Calculated properties

B1 rubidium fluoride, ε = +2% along [110], all other strain components zero; DFT (PBEsol) (remark: without LO-TO splitting); ω_max(Γ): 148 1/cm; vs experiment: unstrained RbF (Fm-3m): highest zone-centre phonon = 156 cm⁻¹ (far-infrared reflection)